formula; space group; case; theory; remark; result; experimental value
Mo5Al2C3 (molybdenum aluminum carbide); #166; -; SevenNet-l3i5 (machine-learned potential); -; lowest zone-center optical phonon frequency (negative if imaginary) 45.43 1/cm; -
AgCd2AlSe4 (silver cadmium aluminum selenide); #121; -; PET-MAD-S 1.6+D3(BJ) (machine-learned potential); -; lowest zone-center optical phonon frequency (negative if imaginary) 32.96 1/cm; -
GaTaO4 (gallium tantalum oxide); #1; -; GGA-PBEsol; doubtful; hole conductivity effective mass (directional harmonic mean) 8.756 m0; -
WCo2Ni intermetallic; #123; +2.4% uniaxial strain along [001], other dimensions held; r²SCAN; -; "mean magnitude of the group velocity on the Fermi surface 2.449 10⁵ m/s; strain energy E_s 8.213 meV per atom; uniaxial stress (tension positive) 9.679 GPa"; -
Au2Te2Se; C2/m; -; HSE06; doubtful: the cells may differ in a second way, such as a distortion that only some of them made, so their differences needn't come from the stated change; average DOS within approximately ±0.2 eV of the Fermi level 0.416 states/eV per atom; -
Cr4AgZnTe8 (chromium silver zinc telluride); #216; -; PET-OMat-S (machine-learned potential); -; "G_VRH 16.03 GPa; Hill Young's modulus E_H 43.55 GPa; c11 73.88 GPa; c12 40.06 GPa; c44 15.46 GPa; ν_H 0.359"; -
Ba2GaSbO6; #225; -; PET-MAD-S 1.6 (machine-learned potential); -; V/N 13.1 Å³ per atom; -
Bi2RuTiO6 (bismuth ruthenium titanium oxide); #12; -; LDA; -; average DOS within approximately ±0.2 eV of the Fermi level 0.372 states/eV per atom; -
NiMoF6 (nickel molybdenum fluoride); #148; +2.4% uniaxial strain along [0001], other dimensions held; GGA-PBEsol; -; total magnetic moment per atom 0.00 μ_B/atom; -
Zr3PO; #148; R-3 order with 25% unlike pairs; GGA-PBEsol; -; average DOS within approximately ±0.4 eV of the Fermi level 0.464 states/eV per atom; -
TiNBr; #166; -; r2SCAN+D3(BJ); -; average electron effective mass 1.27 m0; -
ScAuSnS3 (scandium gold tin sulfide); #63; -; GGA-PBEsol; -; V/N 21.6 Å³ per atom; -
ZrTi2C3 (zirconium titanium carbide); #71; +1.2% shear strain between [100] and [001]; LDA; -; average DOS within approximately ±0.2 eV of the Fermi level 0.155 states/eV per atom; -
TaNiPd; Pmmn; -; rMS-RPBEl; doubtful: it includes the strain energy of another functional's geometry; formation enthalpy -0.39 eV per atom; -
wurtz-stannite AgCd2GaS4; -; -3% biaxial strain in the (001) plane; MACE-MPA-0 (machine-learned potential); -; V/N 23.4 Å³ per atom; unstrained AgCd2GaS4 (Pmn21): volume = 23.30 Å³/atom (293 K, diffraction)
AgNCO; #2; -; r²SCAN; -; calculated energy gap 2.19 eV; -
CO2; #62; at 3 GPa; rVV10; -; lowest zone-center optical phonon frequency (negative if imaginary) 60.85 1/cm; -
VCd3 intermetallic; #221; -; r2SCAN+SOC; -; total magnetic moment per atom 0.76 μ_B/atom; -
Nb3Si2; P4/mbm; -0.8% biaxial strain in the (100) plane; r²SCAN; -; "c 3.475 angstrom; volumetric mass density 7.086 g cm⁻³; average nearest-neighbour interatomic distance 2.528 angstrom; minimum distance from Nb to its nearest neighbors 2.583 angstrom; largest Nb–ligand distance in the first coordination shell 2.677 angstrom; out-of-plane strain normal to (100) 0.647 %"; -
HfFeGa2; Cmcm; -; GGA-PBEsol; -; "average DOS within approximately ±0.2 eV of the Fermi level 0.954 states/eV per atom; degree of spin polarisation around E_F -57.83 %; maximum local spin moment 1.069 μB"; -
Sc3Sn intermetallic; #221; -; vdW-DF2; -; bulk elastic modulus 61 GPa; -
PSe2; #166; -; HSE06+D3(BJ); -; formation enthalpy 0.02 eV per atom; -
ScNi4Zn intermetallic; #216; -0.75% biaxial strain in the (001) plane; GGA-PBEsol; -; V/N 12.2 Å³ per atom; -
NiAlSn intermetallic; #216; -; GGA-PBEsol; without LO-TO splitting; highest Γ-point phonon frequency 248 1/cm; -